HSE03 gives trigonal SrMg₂SnH₈ (P3̄m1) a computed smallest direct gap of 2.570 eV.
HSE06@PBE predicts that a two-dimensional structure of W₃S₅Se has a computed smallest direct gap of 2.335 eV.
HSE06@PBE gives cubic Mg₃ZnO₄ (P4̄3m) (-0.5% biaxial strain in the (001) plane) a computed smallest direct gap of 4.316 eV.
DFT-PBEsol gives cubic ScNiSb (F4̄3m) (on the lattice of YNiSb) a computed smallest direct gap of 1.051 eV.
B3LYP gives rhombohedral MgHgSeTe (R3m) a computed smallest direct gap of 0.744 eV.
hybrid DFT (HSE06) gives rhombohedral PbCdSeTe (R3m) a computed smallest direct gap of 1.317 eV.
DFT-PBEsol predicts that In2GaAlS6 (P-6m2) (at 3 GPa) has a computed smallest direct gap of 0.548 eV.
PBEsol0 gives SnGe2Se3 (C2/m) (at 6 GPa) (remark: doubtful: the gap is so narrow that the bands may be crossed or inverted) a computed smallest direct gap of 0.111 eV.
DFT (LDA) gives anatase titanium dioxide a computed smallest direct gap of 2.432 eV. Experimentally, TiO2 (I41/amd) has a smallest direct gap of 3.5 eV (anatase).
DFT (r2SCAN) predicts that trigonal Ge₂SbAlTe₅ (P3m1) (remark: doubtful: the gap is so narrow that the bands may be crossed or inverted) has a computed smallest direct gap of 0.478 eV.
PBE0@PBE predicts that rhombohedral Al₃GaO₆ (R3) has a computed smallest direct gap of 7.424 eV. Experiment gives Al3GaO6 (alloy, R-3c) a band gap of 7.88 eV (film, XPS energy-loss onset).
DFT-PBEsol predicts that cubic Cs₂TlGaF₆ (Fm3̄m) has a computed smallest direct gap of 5.091 eV.
PBE0@PBE gives orthorhombic SnGeO₄ (Pnc2) (+1.5% biaxial strain in the (001) plane) a computed smallest direct gap of 3.614 eV.
DFT-PBEsol gives rhombohedral MgZn₄S₄Se (R3m) a computed smallest direct gap of 1.414 eV.
HSEsol predicts that orthorhombic PbZrO₃ (lead zirconate) (Amm2) has a computed smallest direct gap of 3.877 eV.
HSEsol predicts that a two-dimensional structure of WMoO₆ has a computed smallest direct gap of 3.535 eV.
hybrid DFT (HSE06) predicts that rhombohedral InGa₃P₄ (R3m) (+2.4% biaxial strain in the (11-20) plane) has a computed smallest direct gap of 1.592 eV.
r2SCAN+D3(BJ) predicts that hexagonal GeSiO₄ (P6₃mc) (at 5 GPa) has a computed smallest direct gap of 5.151 eV.
revPBE gives MgLa2GeO6 (P4/mmm) a computed smallest direct gap of 3.088 eV.
DFT (LDA) gives rhombohedral BiScSe₂Te (R3m) a computed smallest direct gap of 0.692 eV.
GW (G0W0 from LDA) predicts that orthorhombic perovskite potassium niobate has a computed smallest direct gap of 4.257 eV.
DFT-PBE predicts that a two-dimensional structure of W₂Mo₂S₇Se (+0.5% biaxial strain in its plane) has a computed smallest direct gap of 1.600 eV.
GLLB-SC gives monoclinic TaNbO₅ (P2₁/m) (at 16 GPa) a computed smallest direct gap of 4.985 eV.
HSE06+D3(BJ) gives hexagonal SnC (tin carbide) (P6₃mc) (started as P63mc (form 2)) a computed smallest direct gap of 1.484 eV.
DFT-PBE gives rhombohedral CaCNSb (R3m) (at 0.5 GPa) a computed smallest direct gap of 0.767 eV.
RPBE predicts that trigonal CdZn₃S₄ (P3m1) (+2.4% uniaxial strain along [0001], other dimensions held) has a computed smallest direct gap of 1.519 eV. In experiments on Cd0.25Zn0.75S (alloy, P63mc), the band gap is 3.2 eV (film, optical absorption).
DFT (LDA) predicts that alumotantite (aluminum tantalate) (+0.5% biaxial strain in the (001) plane) has a computed smallest direct gap of 3.218 eV.
DFT (r2SCAN) gives orthorhombic RbTaO₃ (rubidium tantalate) (Amm2) (on the lattice of KTaO3) a computed smallest direct gap of 3.094 eV.
HSEsol gives GeTiO4 (P312) (+1% biaxial strain in the (0001) plane, other dimensions held) a computed smallest direct gap of 5.770 eV.
LDA (VWN) predicts that tetragonal lead titanate (-1.5% uniaxial strain along [001]) has a computed smallest direct gap of 2.826 eV.
HSE06@PBE predicts that tetragonal LuAgS₂ (I4₁/amd) (+1.6% biaxial strain in the (100) plane, other dimensions held) has a computed smallest direct gap of 3.459 eV.
MS2 gives ceria (CeO₂) (Fm3̄m) (+1% biaxial strain in the (111) plane) a computed smallest direct gap of 2.262 eV. In experiments on unstrained CeO2 (cubic fluorite, Fm-3m), the smallest direct gap is 3.27 eV (powder, UV-vis absorption).